DFT results

crystal	symmetry	system	method	calculated electronic band gap [eV]	experiment
GeS2	I-42d	-	HISS	4.3	GeS2 (phase not stated): band gap 3.4 eV
RbCdSbBr3Cl3	P1	-0.8% uniaxial strain along [100]	r2SCAN0+SOC	4.5	-
ordered Ba₀.₅Sr₀.₅Pb₂Te₃	C2/m	-	DFT-HSE06	1.8	-
Te2P2Se	R-3m	-	DFT (LDA)	0.2	-
InAl4P5	R3m	+1% biaxial strain in the (0001) plane	r2SCAN+D4	1.5	-
4H-SnS₂	P6₃mc	shear strain of +5.4% between the [0001] and [1-100] directions	evGW0@r2SCAN	2.6	unstrained SnS2 (4-layer polytype, P63mc): band gap 2.22 eV (optical absorption)
MoRuAg	I4mm	-	HSE12s	0.0	-
ordered Mg₀.₅Cd₀.₂₅Zn₀.₂₅Te	Cm	[010] axis strained uniaxially by -0.75%	DFT-HSE06	2.3	-
BaLa2ZnSe5	I4/mcm	on the lattice of BaLa2ZnS5	DFT-HSE06	1.4	-
MgSiO3 post-perovskite	Cmcm	+1% uniaxial strain along [010]	DFT-HSE06	6.9	unstrained MgSiO3 (enstatite, Pbca): band gap 8.8 eV (300 K, normal-incidence specular reflectance)
ordered Hg₀.₂₅Zn₀.₇₅Se₀.₂₅S₀.₇₅	Pmm2	-	RS-DDH	2.2	-
ordered Mg₀.₂₅Zn₀.₇₅Se	P3m1	lattice fixed to that of MgZn₃S₄	DFT-HSE06	3.3	-
LuTaSe4	P2/c	-1% uniaxial strain along [010]	DFT-r2SCAN	0.8	-
YRhCoP₂	I-4m2	lattice fixed to that of CaRhCoP₂	DFT-r2SCAN	0.0	-
LuAgSSe	R-3m	under biaxial strain of +1.5% in the (11-20) plane	DFT-HSE06	2.2	-
Ga₂AlP₃	I-4m2	under biaxial strain of +2% in the (001) plane	DD-r2SCANH	2.1	-
ordered Mg₀.₂Zn₀.₈S₀.₂Se₀.₈	R3m	-	r2SCAN+rVV10+SOC	1.9	-
CaAg₂Se₂	P-3m1	lattice fixed to that of SrAg₂Se₂	revTPSS	0.6	-
BaLaI5	C2/c	-	DFT-PBEsol	2.2	-
SrLaNi₂N₂	P-4m2	-	DFT-HSE06	0.0	-
TiMnAu₄	Cmmm	-	DFT-HSE06	0.0	-
RbVI3	P63/mmc	on the lattice of CsVI3	DFT-HSE06	3.4	-
hexagonal VSi₂	-	[11-20] axis strained uniaxially by +2.4%	DFT-PBEsol	0.0	unstrained VSi2 (P6222): band gap 0 eV (a metal, no gap)
GeO2	I4/m	-	GW (G0W0@r2SCAN)	5.6	GeO2 (rutile, P42/mnm): band gap 4.68 eV (10 K, optical absorption)